First-principles data

AlRbGe2Te6 in P1 was studied in r2SCAN+rVV10, where its net spin moment equals 0.00 Bohr magnetons per atom.
rock-salt scandium monoselenide in Fm-3m was studied in PET-OMAD, harmonic (on a structure that the potential relaxed and DFT didn't), where its wavenumber of the lowest-lying q = 0 optical phonon computed with an ML potential (negative for an unstable mode) equals 246 cm-1, its highest Γ-point phonon frequency without LO-TO splitting (machine-learning potential) equals 246 cm-1, its lowest cell-doubling zone-boundary phonon frequency (MLIP, imaginary modes shown as negative) equals 72 cm-1, its most negative phonon frequency (MLIP, 0 if no imaginary modes) equals 0 cm-1, its maximum phonon frequency (machine-learning potential) equals 250 cm-1 and its average phonon frequency from a machine-learning interatomic potential equals 171 cm-1.
Be4AuV in P-3m1 was studied in r2SCAN, where its formation energy equals -0.20 eV per atom.
LiN in Pmmm was studied in r2SCAN, where its net spin moment equals 0.00 Bohr magnetons per atom.
TiBrF3 in Cmc21 was studied in HSE06, where its theoretical band gap equals 3.04 eV.
Mg2LaCa in P4/mmm was studied in r2SCAN (remark: the magnetic order is undecided), where its net spin moment equals 0.10 Bohr magnetons per atom.
CdRb6Br8F32 in P422 was studied in r2SCAN+rVV10, where its bulk modulus B_0 equals 26 GPa.
Within r2SCAN, CaNH (calcium imide) in R3m is found to have an effective mass of electrons of 0.49 m_e.
BiLi5O5 in C2/m was studied in r2SCAN, where its formation energy equals -1.77 eV per atom.
Within r2SCAN+rVV10, Ga2TlAsSe6 in P1 is found to have a volume of 26.6 Å³/atom.
Within r2SCAN, Sn2Cs2O3 in Pm-3m is found to have an electronic contribution to the dielectric constant from r2SCAN of 4.22.
GeBrCl4 in P-3 was studied in r2SCAN (remark: or more), where its effective electron mass m_n* in the direction of largest mass equals 50 m_e and its maximum eigenvalue of the hole effective-mass tensor equals 50 m_e.
Nd2Ti2O7 in I4/mmm was studied in r2SCAN, where its volume equals 13.3 Å³/atom. Experimentally, Nd2Ti2O7 (P21) has a volume of 12.25 Å³/atom (diffraction).
Na3TeF in P63/mmc was studied in r2SCAN, where its volume equals 20.5 Å³/atom.
Tl2Pd3Sr in P6mm was studied in r2SCAN, where its e-ph-limited resistivity at 300 K, minimised over current direction equals 3.88 μΩ cm, its electrical resistivity anisotropy ratio (max/min) equals 7.65, its phonon contribution to the resistivity at 77 K (Ziman formula, r2SCAN meta-GGA) equals 1.98 μΩ cm, its temperature coefficient of resistivity (TCR) due to electron-phonon scattering at 300 K, calculated with r2SCAN equals 0.34 % per K, its electron transport lifetime τ_tr at 300 K (Drude model, r2SCAN) equals 23.2 fs and its plasma energy ħω_p (r2SCAN) equals 4.78 eV.
SrGeS2 in P21/m was studied in r2SCAN, where its theoretical minimum direct band gap equals 0.69 eV.
CoSc3C4 in Immm was studied in PBEsol, where its electrical resistivity at 300 K equals 41.0 μΩ cm.
K3B6O10Cl (KBOC) in R3m was studied in r2SCAN, where its net spin moment equals 0.00 Bohr magnetons per atom.
Within PBEsol, with HSE06's band energies, Pb2TeI2 in P-3m1 (carriers: electrons) is found to have an electron mobility along the highest-mobility axis (full matrix elements) of 330 cm² V⁻¹ s⁻¹, a μ_n (basal plane) of 330 cm² V⁻¹ s⁻¹, a μ_e ∥ c in a uniaxial crystal of 2 cm² V⁻¹ s⁻¹, an electron weighted mobility μ_w (mobility × DOS mass^(3/2)) of 36 cm² V⁻¹ s⁻¹, an electron momentum scattering time of 18 fs and a magnitude of the Seebeck coefficient at an electron concentration of 10¹⁸ cm⁻³ in that model of 320 uV/K.
Within PBEsol, HfIrGe in P-62m is found to have a ρ_calc of 15.20 g/cm³ and a D(E_F) of 0.62 per eV per atom.
Within r2SCAN+rVV10, In2TeSe2 in I41md is found to have a net spin moment of 0.00 Bohr magnetons per atom.
Within PBE, MnAs2 in Pnnm is found to have a max. atomic moment of 1.05 Bohr magnetons, a volume magnetization μ_0M of 0.24 T, a magnitude of the spin polarisation of the Fermi-level density of states of 100 % and a lowest energy among non-FM spin configurations, referenced to FM of 12 meV per magnetic atom.
Within r2SCAN, Bi2MgO6Te in R3 is found to have a static dielectric constant ε_0 of 14.1.
anatase-type tin dioxide was studied in r2SCAN, where its ρ_calc equals 6.13 g/cm³ and its E_coh per atom equals 4.76 eV per atom. Experimentally, SnO2 (P42/mnm) has a cohesive energy of 1381.1 kJ/mol (standard enthalpy of atomisation at 298 K). Experimentally, SnO2 (cassiterite, P42/mnm) has a density of 6.8 g/cm³ (natural mineral, specific gravity).
Within r2SCAN+rVV10, AlAsSe3 in Cmc21 is found to have a formation energy of -0.52 eV per atom.
NaB2AsO6 in P-31c was studied in r2SCAN, where its net spin moment equals 0.00 Bohr magnetons per atom.
Ni5Te4 in Pmm2 (wavelength: 633, thickness: 10) was studied in r2SCAN, from the optical spectrum, where its intraband plasma energy ħω_p equals 2.96 eV.
Within r2SCAN, Ta3PTe3 in P63/m is found to have a ρ_calc of 9.79 g/cm³, a signed distance to the hull of all other phases (positive above) of 67 meV/atom, an E_coh per atom of 5.41 eV per atom and a D(E_F) of 0.24 per eV per atom.
Rh2ThGe2 in I4/mmm was studied in anisotropic Eliashberg theory in r2SCAN, where its anisotropic Migdal–Eliashberg critical temperature T_c calculated with r²SCAN equals 1.2 K.
Within a learned potential, harmonic, on a structure that the potential relaxed and DFT didn't, CrTiH3 in P4/nmm (element: H) is found to have a wavenumber of the lowest-lying q = 0 optical phonon computed with an ML potential (negative for an unstable mode) of 155 cm-1, a highest Γ-point phonon frequency without LO-TO splitting (machine-learning potential) of 1422 cm-1, a lowest cell-doubling zone-boundary phonon frequency (MLIP, imaginary modes shown as negative) of 75 cm-1, a most negative phonon frequency (MLIP, 0 if no imaginary modes) of 0 cm-1, a maximum phonon frequency (machine-learning potential) of 1443 cm-1 and an average phonon frequency from a machine-learning interatomic potential of 873 cm-1.
Sm2LuV3O12 in I41/a was studied in r2SCAN, where its static dielectric constant ε_0 equals 15.5.
Sr2HfC4N8 in Pmna was studied in r2SCAN, where its net spin moment equals 0.00 Bohr magnetons per atom.